RbSrFe4P4 (space group P4/mmm) by DFT-r2SCAN => K_0 49 GPa
ScGa2Al (space group P4/mmm) by DFT-r2SCAN => K_0 87 GPa
K4Sr28Pb11Bi28 (space group P23) by r2SCAN+rVV10 => K_0 27 GPa
CaMnSiS4 (space group Ama2) by DFT-r2SCAN => K_0 43 GPa
Zr2Rh5PtB (space group I4mm) by DFT-r2SCAN => K_0 238 GPa
half-Heusler LiMgP (space group F-43m) by DFT-r2SCAN => K_0 57 GPa
Cs2KSc(BO3)2 (space group P2_1) by DFT-r2SCAN => K_0 34 GPa
CaB2O4 (space group C2/c) by DFT-r2SCAN => K_0 84 GPa
rhombohedral PbZrO3 (space group R3c) by r2SCAN+rVV10 => K_0 106 GPa [experiment: PbZrO3 (Pbam): bulk modulus 102 GPa]
RbGeI3 (space group Pna2_1) by r2SCAN+rVV10 => K_0 13 GPa
Sc3MgNbP5 (space group P63mc) by DFT-r2SCAN => K_0 102 GPa
MgRhIn (space group P4_2/mmc) by DFT-r2SCAN => K_0 96 GPa
LiBa4IrW2O12 (space group P4/mmm) by r2SCAN+U => K_0 140 GPa
Li5Ca2Mg5C6P6 (space group P3m1) by DFT-r2SCAN => K_0 77 GPa
Sc3B4S (space group R-3m) by DFT-r2SCAN => K_0 165 GPa
Ge2SeS (space group Pmc21) by r2SCAN+D4 => K_0 27 GPa
Ni5Ti3O12 (space group R-3) by r2SCAN+U => K_0 202 GPa
luzonite-type In0.25Ga0.75P (space group P-43m) by DFT-r2SCAN => K_0 82 GPa
monoclinic Bi2O3 by r2SCAN+rVV10 => K_0 68 GPa [experiment: bulk modulus 85.4 GPa (alpha, monoclinic, powder, 300 K, high-pressure synchrotron XRD)]
Mg6BeB2 (space group P31m) by DFT-PBEsol => K_0 53 GPa
ordered Mg0.5Zn0.5Sb2 (space group F222) by DFT-r2SCAN => K_0 35 GPa
NaAlSi6O(CN2)4N6 (space group P2_1) by DFT-r2SCAN => K_0 61 GPa
MgSi2As2Br2 (space group R-3m) by r2SCAN+rVV10 => K_0 30 GPa
GaSbO4 (space group P-42_1m) by r2SCAN+rVV10 => K_0 220 GPa
NiBe3 (space group P2_1/m) by DFT-r2SCAN => K_0 159 GPa
HfW6O12 (space group R-3) by DFT-r2SCAN => K_0 122 GPa
Nb2NiSe6 (space group P-3m1) by r2SCAN+rVV10 => K_0 46 GPa
Cu7Cd6 (space group I-43m) by DFT-r2SCAN => K_0 92 GPa
AgCrP2S6 (space group P-31c) by DFT-r2SCAN => K_0 24 GPa
LiBiF4 (space group I41/a) by DFT-r2SCAN => K_0 79 GPa
Sr6MgNiAg4 (space group Amm2) by DFT-r2SCAN => K_0 27 GPa
Ca2AgNi2V2O8(AsO4) (space group I4_1/acd) by r2SCAN+U => K_0 117 GPa